Within PBE, ordered Cd0.5Zn0.5Te (P-4m2) (under biaxial strain of -2% in the (001) plane) is found to have a volume of 32.2 Å³ per atom.
Ti2ZrN3 (C2/m) (under biaxial strain of +2.4% in the (010) plane) was studied in r2SCAN, where its volume equals 10.8 Å³ per atom.
Within GFN1-xTB (tight binding), h-BN (P63/mmc) (-0.75% biaxial strain in the (0001) plane) is found to have a volume of 9.1 Å³ per atom. Measurements on unstrained BN (P63/mmc) find a volume of 9.04 Å³/atom (diffraction).
Within SevenNet-l3i5+D3(BJ) (machine-learned potential), AlB6N7 (Fmm2) (at 4 GPa) is found to have a volume of 8.7 Å³ per atom.
Within rigid-ion Morse (force field), ordered Mg0.25Zn0.75O (Cm) (under uniaxial strain of +3% in the [001] direction) is found to have a volume of 11.8 Å³ per atom.
zinc-blende lead monoselenide was studied in PBEsol+D3(BJ), where its volume equals 39.1 Å³ per atom. Measurements on PbSe (Fm-3m) find a volume of 28.67 Å³/atom (298 K, diffraction).
Within LDA, NiCoSi4 (P4/mmm) is found to have a volume of 12.3 Å³ per atom.
Within PET-MAD-S 1.6 (machine-learned potential), IrMgAs2 (R3m) (at 6 GPa) is found to have a volume of 21.8 Å³ per atom.
ordered Sn0.75Ge0.25O2 (C2/m) (under biaxial strain of -3% in the (001) plane) was studied in rigid-ion Morse (force field), where its volume equals 10.9 Å³ per atom.
Within MACE-MPA-0 (machine-learned potential), CuMgO2 (Cmme) is found to have a volume of 9.8 Å³ per atom.
ordered NaTa0.5Nb0.5O3 (P4/mmm) was studied in PBE, where its volume equals 12.6 Å³ per atom.
Within MACE-MPA-0 (machine-learned potential), AlOs2Mo (Fm-3m) is found to have a volume of 14.2 Å³ per atom.